LuFrS₂ in P6₃/mmc, no. 194, on the lattice of FrLuSe2 / HSE06 / calculated band gap 2.9 eV
TaTi2W3 in P4/mmm / TPSS / calculated band gap 0.0 eV
CaSr₃Se₈ in P2, no. 3, +2.4% uniaxial strain along [001], other dimensions held / optB88-vdW / calculated band gap 0.6 eV
CuNi₂PdSc₄ in R3̄m, no. 166 / HSE12s / calculated band gap 0.0 eV
GaY₄N₅ in C2/m, no. 12 / HSE06 / calculated band gap 1.6 eV
Ir₂SiGe₃ in Pm, no. 6 / HSE12s / calculated band gap 0.0 eV
Sn₁₃C in I4̄m2, no. 119 / HSE06 / calculated band gap 0.0 eV
CaGe₂Si₂ in P6₃/mmc, no. 194 / WC / calculated band gap 0.0 eV
CaHP in Pnma, no. 62 / PBEsol / calculated band gap 0.5 eV
FeTa₃ in P4/mmm, no. 123 / SOGGA / calculated band gap 0.0 eV
CsTaN2 in I-42d / r2SCAN / calculated band gap 2.5 eV; vs measured: CsTaN2 (Fd-3m): band gap 2.2 eV (powder, diffuse reflectance)
HfTiRuZn in I4/mmm / HISS / calculated band gap 0.0 eV